Simulation summary

| Crystal | Symmetry | System | measured | Method | Remark | Result |
|---|---|---|---|---|---|---|
| Cu2ZnIn2Se4S | #8 | - | - | HSE12s+SOC | - | computed Eg (direct) 1.224 eV |
| lutetium oxyselenide (Lu2O2Se) | #164 | - | - | TM | - | computed Eg (direct) 2.143 eV |
| lanthanum yttrium sulfide La3YS6 | #156 | -1% (11-20) biaxial strain | - | rev-vdW-DF2 | - | computed Eg (direct) 2.152 eV |
| Pb3ZnSe2Te2 | R3m | - | - | HSE06 | - | computed Eg (direct) 0.963 eV |
| magnesium dibromide (MgBr2) | #122 | with the lattice vectors of MgCl2 | unstrained MgBr2 (P-3m1): band gap = 8.2 eV | HSE06 | - | computed Eg (direct) 5.413 eV |
| ordered Na0.5Li0.5AuF4 | #12 | +1.2% (001) biaxial strain | - | evGW@r²SCAN | - | computed Eg (direct) 8.077 eV |
| ordered In0.25Al0.75P0.25Sb0.75 | #25 | - | - | LDA | - | computed Eg (direct) 0.447 eV |
| ordered Cd0.4Zn0.6S0.4Se0.6 | #44 | +1% (001) biaxial strain | - | RS-DDH | - | computed Eg (direct) 2.111 eV |
| yttrium orthoniobate (YNbO4) | #12 | - | YNbO4 (C2/c): band gap = 4.1 eV (powder, absorption edge and luminescence excitation) | optPBE-vdW | - | computed Eg (direct) 3.823 eV |
| magnesium tin selenide MgSnSe2 | #164 | with the lattice vectors of MgGeSe2 | - | HSE06 | - | computed Eg (direct) 0.621 eV |
| ordered Mg0.5Cd0.25Zn0.25Se | #38 | - | - | r²SCANh+SOC | - | computed Eg (direct) 2.575 eV |
| In4GaSb5 | Imm2 | - | Ga0.2In0.8Sb (alloy, F-43m): band gap = 0.23 eV (polycrystal, 300 K, electrical and optical) | r2SCAN | doubtful: the gap is so narrow that the bands may be crossed or inverted | computed Eg (direct) 0.020 eV |
| aluminium sulphide (Al2S3) | #12 | - | Al2S3 (P61): band gap = 4.1 eV | r²SCAN50 | - | computed Eg (direct) 5.910 eV |
| ordered WSe1.5Te0.5 | #156 | - | - | evGW0@r²SCAN | - | computed Eg (direct) 1.587 eV |
| macedonite (lead titanium oxide) | - | +1.2% [100]/[001] shear strain | - | LDA | - | computed Eg (direct) 2.478 eV |
| ordered ZnSn0.5Si0.5O3 | #146 | - | - | HSE06 | - | computed Eg (direct) 4.052 eV |
| lithium iridium selenide LiIrSe2 | #166 | +1.5% (11-20) biaxial strain | - | PBEsol | - | computed Eg (direct) 0.774 eV |
| cesium tin mercury chloride Cs2SnHgCl6 | #148 | with the lattice vectors of Cs2SnHgBr6 | - | vdW-DF-cx | - | computed Eg (direct) 1.355 eV |
| LuInSe2 | R3m | - | - | r²SCAN+rVV10+SOC | - | computed Eg (direct) 2.020 eV |
| ordered MgS0.8Se0.2 | #160 | - | - | HSE06 | - | computed Eg (direct) 3.728 eV; harmonic average of the effective mass of holes over crystal directions 0.704 m₀ |
| ordered Cs0.5Rb0.25K0.25F | #10 | with the lattice vectors of Cs2RbTlF4 | - | PBEsol | - | computed Eg (direct) 5.508 eV |
| Mg4Hg2Te3S3 | #1 | - | - | HSE06 | - | computed Eg (direct) 1.903 eV |
| magnesium lead sulfide Mg2Pb3S5 | #166 | - | - | PBEsol0 | - | computed Eg (direct) 1.798 eV |
| Au2ZnGeTe4 | I-4 | - | - | HISS | - | computed Eg (direct) 0.447 eV; harmonic average of the effective mass of holes over crystal directions 0.093 m₀ |
| silver zinc oxide Ag2ZnO4 | #88 | with the lattice vectors of Ag2CdO4 | - | HSE06 | - | computed Eg (direct) 2.157 eV |
| indium aluminum phosphide InAl2P3 | #119 | at 4 GPa | - | LDA | - | computed Eg (direct) 1.597 eV |
| gallium(III) nitride (GaN) | #136 | at 8 GPa | GaN (P63mc) at ambient pressure: band gap = 3.5 eV (bulk) | r2SCAN | - | computed Eg (direct) 2.552 eV |
| ordered MgS0.5Se0.5 | #166 | -3% equibiaxial strain in (0001), other strain components zero | - | HSE06 | - | computed Eg (direct) 3.828 eV |
| ordered Ba0.75Sr0.25O | #65 | - | - | WC | - | computed Eg (direct) 1.961 eV |
| GeSi2 | P-3m1 | - | - | HSE06 | - | computed Eg (direct) 1.948 eV |
| Al3BSb4 | Pmm2 | - | - | SCAN | - | computed Eg (direct) 0.534 eV |
| frankdicksonite (barium difluoride) | - | +0.8% (110) biaxial strain | unstrained BaF2 (fluorite, Fm-3m): smallest direct gap = 11.0 eV (single crystal, Γ15-Γ1 interband transition, above exciton peak, reflection spectra) | evGW@r²SCAN | - | computed Eg (direct) 11.06 eV |